{"compound": "WCrO₆", "space_group": "P4/mmm, No. 123", "method": "MACE-MPA-0 (machine-learned potential)", "bulk elastic modulus [GPa]": 136}
{"compound": "NbMn₂Al", "space_group": "Fm3̄m, No. 225", "system": "on the lattice of VMn2Al", "method": "DFT (PBE)", "calculated band gap [eV]": 0.00}
{"compound": "zirconium titanate (ZrTiO₄)", "space_group": "P4̄m2, No. 115", "system": "at 6 GPa", "method": "GW (G0W0@PBE)", "calculated min. direct gap [eV]": 3.985, "measured": "ZrTiO4 (alloy, Pbcn) at ambient pressure: band gap 3.65 eV (diffuse reflectance at room temperature)"}
{"compound": "ZrTiV2Si4", "space_group": "Pmm2", "method": "PET-OMat-S (machine-learned potential)", "formation energy [eV per atom]": -0.42}
{"compound": "SrCaNb₂O₆", "space_group": "Fm3̄m, No. 225", "method": "DFT (r2SCAN)", "formation energy [eV per atom]": -3.03}
{"compound": "rutile tungsten(IV) oxide", "space_group": "P4₂/mnm, No. 136", "method": "DFT (r2SCAN)", "cell volume per atom [A^3/atom]": 11.1, "measured": "WO2 (P21/c): volume 11.09 Å³/atom (diffraction)"}
{"compound": "TaGe", "space_group": "P6₃/mmc, No. 194", "method": "rev-vdW-DF2", "average DOS within approximately ±0.2 eV of the Fermi level [states/eV per atom]": 0.489}
{"compound": "Pb₄SnSe₅", "space_group": "R3̄m, No. 166", "method": "DFT (PBE)", "remark": "doubtful: the gap is so narrow that the bands may be inverted", "hole effective mass (harmonic mean over directions) [m₀]": 0.103}